Simulation summary

When monoclinic AlSBr in C2/m, #12 is calculated with MS0, the theoretical band gap is 3.92 eV.
We ran HSE12s on tetragonal WCo2Cu in I4/mmm, #139 and found that its theoretical band gap is 0.00 eV.
When wurtzite HgTe is calculated with r2SCAN meta-GGA, the mean atomic volume is 35.6 Å³ per atom. In experiments on HgTe (F-43m), the volume is 33.70 Å³/atom (diffraction).
When Ta2MoWSi2C6 in Cm (+1.2% biaxial strain in the (001) plane) is calculated with r2SCAN meta-GGA, the lattice parameter a is 17.99 angstrom, the b-axis lattice constant is 3.223 angstrom, the unit-cell parameter c is 5.485 angstrom, the density ρ is 8.495 g/cm^3, the average nearest-neighbor distance is 1.986 angstrom and the min. Mo–1NN distance is 2.042 angstrom.
When tetragonal LiRuPb2O6 in I4/m, #87 is calculated with rMS-RPBEl, the average DOS within approximately ±0.2 eV of the Fermi level is 0.342 states/eV per atom.
We ran GGA-PBEsol on orthorhombic Mg6ZnAl in Amm2, #38 and found that its theoretical band gap is 0.00 eV.
We ran PET-OMat-S (machine-learned potential) on hexagonal YS in P63/mmc, #194 (started as NiAs type) and found that its ΔE relative to the B1 phase is 111.0 meV atom⁻¹.
When CrB-type NbB in Cmcm (+1% uniaxial strain along [100]) is calculated with PET-OMAD-S (machine-learned potential), the mean atomic volume is 11.3 Å³ per atom. When unstrained NbB (Cmcm) is measured, the volume is 11.39 Å³/atom (diffraction).
When tetragonal ordered Zn0.8Cd0.2S0.8Te0.2 in I4/m, #87 is calculated with SevenNet-l3i5 (machine-learned potential), the lowest optical phonon frequency at Γ (imaginary shown as negative) is -153.1 cm^-1.
We ran HSE06 hybrid DFT on trigonal MnScSb2 in P-3m1, #164 and found that its theoretical band gap is 0.00 eV.
When D022 Ni3Al is calculated with HISS (remark: doubtful: it relaxed to a cell whose proportions differ from the given one's by over 8%), the Debye temperature (elastic) is 436.4 K. In the lab, Ni3Al (Cu3Au type, Pm-3m) shows a Debye temperature of 467 K (calorimetric, from fit over 10 to 15 K, heat capacity).
We ran r2SCAN meta-GGA on CaLaScCu6 in P6/mmm and found that its mean atomic volume is 18.3 Å³ per atom.
When rhombohedral HgIn4P4Se in R3m, #160 is calculated with r2SCAN meta-GGA, the density ρ is 5.428 g/cm^3, the average nearest-neighbor distance is 2.545 angstrom, the lattice parameter a is 4.196 angstrom, the unit-cell parameter c is 51.92 angstrom and the Se-site bond length averaged over the 4 nearest neighbours is 2.688 angstrom.
We ran MACE-MPA-0 (machine-learned potential) on trigonal Ce2AgAuGe2 in P3m1, #156 and found that its ΔHf is -0.62 eV/atom.
We ran r2SCAN meta-GGA on L12-ordered Au3Cu (+2% biaxial strain in the (110) plane) and found that its mean atomic volume is 16.4 Å³ per atom. As measured, unstrained Au3Cu (Pm-3m) has a volume of 15.58 Å³/atom (diffraction).
When La2Zr2O7 pyrochlore (+1% biaxial strain in the (001) plane) is calculated with GGA-PBEsol, the harmonic mean of the directional hole effective masses is 0.808 m_0, the strain energy Es is 2.589 meV atom⁻¹ and the direction-averaged in-plane stress σip (positive for tension) is 2.921 GPa.